First-principles data

* scheelite O₄SmV: r2SCAN (remark: 4f levels left out) first-order pressure coefficient of the electronic gap 4.2 meV/GPa, calculated band-gap deformation potential dE_g/d ln V -0.64 eV, calculated derivative of the smallest direct gap with respect to ln V -0.94 eV, bulk modulus −V(∂P/∂V) 152 GPa; vs observed: bulk modulus 133 GPa (powder, high-pressure XRD in methanol-ethanol-water)